Calculated properties

Q: What does MACE-MPA-0 (machine-learned potential) give for MnFe5Ni2 (space group Pmmm)?
A: The average volume per atom is 11.8 A^3/atom.

Task: estimate the SevenNet-0 (machine-learned potential) result for Y5Ti3N8 (space group I4/mmm) (C2/m order with 58% unlike pairs).
Answer: B_0 180 GPa

Task: estimate the HSE06+D3 result for skippenite (Bi2Se2Te) (space group R-3m) (+1.2% uniaxial strain along [0001]).
Answer: lowest photon energy hν with α ≥ 10 μm⁻¹ 1.839 eV, R(589 nm) 52.97 %, index of refraction n for 589 nm light 5.914, optical extinction coefficient at a wavelength of 589 nm 1.580, index of refraction n for 193 nm light 0.913 and optical extinction coefficient at a wavelength of 193 nm 1.611

Q: What does r2SCAN meta-GGA give for PrRuSi (space group P4/nmm) (on the lattice of PrNiSi) (remark: 4f levels left out)?
A: The theoretical band-gap energy is 0.00 eV.

Task: estimate the HISS result for ScTaZn4 (space group P63mc) (remark: without LO-TO splitting).
Answer: highest optical phonon frequency at Γ 291 1/cm

Q: What does MVS give for Pb2FeNbO6 (space group Fm-3m) (+2.4% uniaxial strain along [110]) (remark: not the ground state)?
A: The maximum local spin moment is 4.157 μB.
As measured, unstrained PbFe0.5Nb0.5O3 (alloy, rhombohedral perovskite, R3) has an ordered moment of 0.8 μB (polycrystal, for Fe, 77 K, neutron diffraction).

Q: What does r2SCAN+D3(BJ) give for C6H17BiN2O5 (space group P-1)?
A: The effective mass of electrons is 1.84 m0.

Q: What does HSE06 hybrid DFT give for MgPbP2 (space group I-42d) (+0.8% uniaxial strain along [001])?
A: The average volume per atom is 26.3 A^3/atom.

Task: estimate the GGA-PBEsol result for Na2LiRhH6 (space group P-3m1).
Answer: m_h* (harmonic average over directions) 1.400 m0

Q: What does HSE06 hybrid DFT give for FeTe3 (space group P21/m)?
A: The DOS within ~0.2 eV of E_F is 0.305 states/eV per atom.

Task: estimate the rev-vdW-DF2 result for MoSeTe (space group Cm) (-1% biaxial strain in the (100) plane).
Answer: strain energy per atom 2.716 meV per atom and average in-plane stress (tensile positive) -1.826 GPa

Task: estimate the AM05 result for Zr3SiO8 (space group I-42m).
Answer: theoretical band-gap energy 4.02 eV

Task: estimate the TASK result for AlZn2SbO6 (space group R3).
Answer: theoretical band-gap energy 3.58 eV

Task: estimate the v2-sregTM result for Mn5Ir4 (space group I4/mmm) (at 3 GPa) (remark: not the ground state; doubtful).
Answer: magnetic moment per atom 0.87 μ_B/atom

Task: estimate the PET-MAD-S 1.6 (machine-learned potential) result for ScZr2Rh4Zn (space group R-3m) (+3% biaxial strain in the (11-20) plane).
Answer: strain energy per atom 15.98 meV per atom and average in-plane stress (tensile positive) 4.835 GPa

Q: What does OFR2 give for CsOsF6 (space group R-3m) (+1% uniaxial strain along [1-100])?
A: The maximum local spin moment is 2.154 μB.

Task: estimate the r2SCAN meta-GGA result for Co5Ni3Pt2 (space group Amm2) (+2.25% shear strain between [010] and [001]).
Answer: magnetic moment per atom 1.27 μ_B/atom

Q: What does r2SCAN meta-GGA give for Co7AgNi2 (space group P3m1)?
A: The average volume per atom is 11.4 A^3/atom.

Task: estimate the GGA-PBEsol result for PdInSb4 (space group P4/mmm) (on the lattice of PdAgSb4).
Answer: theoretical band-gap energy 0.00 eV

Q: What does WC give for B2 MnPd (space group Pm-3m) (-2.4% biaxial strain in the (001) plane) (remark: not the ground state)?
A: The average volume per atom is 14.6 A^3/atom.
When unstrained MnPd (Pm-3m) is measured, the volume is 15.63 Å³/atom (diffraction).

Q: What does PET-OMat-S (machine-learned potential) give for PtRh5Al6 (space group Cmmm) (remark: without LO-TO splitting)?
A: The highest optical phonon frequency at Γ is 382 1/cm.

Q: What does HSE06 hybrid DFT give for Ba2SrIn2As4 (space group C2/m)?
A: The theoretical band-gap energy is 0.81 eV.

Task: estimate the PET-OMat-S (machine-learned potential) result for V7Mo (space group I4/mmm).
Answer: ΔH_f -0.03 eV per atom

Q: What does BEEF-vdW give for YNi2In (space group P63/mmc)?
A: The DOS within ~0.2 eV of E_F is 0.720 states/eV per atom.

Q: What does GGA-PBEsol give for HfSiC2 (space group P63mc) (remark: without LO-TO splitting)?
A: The highest optical phonon frequency at Γ is 815 1/cm.

Task: estimate the optB88-vdW result for CH4 (space group I-43m) (at 1 GPa) (remark: doubtful).
Answer: m_h* (harmonic average over directions) 1.408 m0

Q: What does r2SCAN+rVV10+SOC give for CaBr2 (space group Pnma)?
A: The theoretical band-gap energy is 4.96 eV.

Q: What does DFT-LDA give for Rh2Co (space group C2/m)?
A: The DOS within ~0.4 eV of E_F is 1.542 states/eV per atom, the degree of spin polarisation around E_F is 4.57 % and the maximum local spin moment is 1.643 μB.

Q: What does MACE-MPA-0 (machine-learned potential) give for YAuZn4 (space group F-43m) (remark: without LO-TO splitting)?
A: The highest optical phonon frequency at Γ is 211 1/cm.

Q: What does r2SCAN+D3(BJ) give for ScOBr (space group Pmmn) (remark: doubtful)?
A: The m_h* (harmonic average over directions) is 1.592 m0.

Q: What does TM give for Ti4SnC2Se (space group P-6m2)?
A: The average volume per atom is 14.0 A^3/atom.

Q: What does MS-B86bl give for In3As2Sb (space group P-3m1) (+2.4% uniaxial strain along [0001])?
A: The theoretical band-gap energy is 0.00 eV.